- trigonal SrBi₂O₆ (P3̄1m, #162), +1.5% strain applied along the [0001] axis: HSE06@PBE calculated band gap 2.80 eV; vs lab value: unstrained SrBi2O6 (P-31m): optical gap = 1.93 eV (diffuse reflectance)
- cubic GaRu₃C (Pm3̄m, #221): optB86b-vdW lowest optical phonon at the zone centre (negative if imaginary) -72.93 cm⁻¹
- monoclinic VW₂MoSi₈ (P2/m, #10), biaxially strained by -1% in the (010) plane: DFT (r2SCAN) density of states within about 0.4 eV of the Fermi level 0.234 states/eV per atom, energy relative to the unstrained cell 4.972 meV/atom, mean in-plane stress, positive in tension -6.132 GPa
- orthorhombic MgPb (Pmma, #51), (001)-plane biaxial strain: +3%, cell clamped out of plane: revPBE (remark: doubtful) density of states within about 0.2 eV of the Fermi level 0.417 states/eV per atom
- stishovite (SiO₂), at p = 8 GPa: PBE+D3(BJ) volume 7.7 Å³ per atom; vs lab value: SiO2 (P42/mnm) at ambient pressure: volume = 7.75 Å³/atom (diffraction)
- HgGaSSe, sheet, +1% biaxial strain in its plane: DFT (PBE) (remark: doubtful) work function 6.08 eV
- trigonal Ge₂Ga₂Se₅ (P3̄m1, #164): DFT (LDA) (remark: without LO-TO splitting) highest zone-center phonon 233 cm⁻¹
- trigonal Mo₂Rh₃ (P3̄m1, #164): DFT (r2SCAN) volume 14.6 Å³ per atom
- ordered InSe₀.₅S₀.₅, isolated sheet, ε_biax = +2.4% in plane: DFT (PBEsol) (remark: doubtful) electron affinity 4.81 eV
- triclinic CuMnO₂ (P1̄, #2), biaxially strained by +2.4% in the (100) plane: TPSS largest spin moment on one atom 3.501 μB; vs lab value: unstrained CuMnO2 (triclinic low-temperature crednerite (C-1 setting), P-1): ordered moment = 3.03 μB (for Mn, 4 K, neutron powder diffraction)
- PtSe₂, isolated sheet: DFT (PBE) lowest optical phonon at the zone centre (negative if imaginary) 170.5 cm⁻¹
- Cu2Sc2S3Se (C2), -1% uniaxial strain along [100]: DFT (PBEsol) longest distance from Cu to its first shell of neighbours 2.444 Å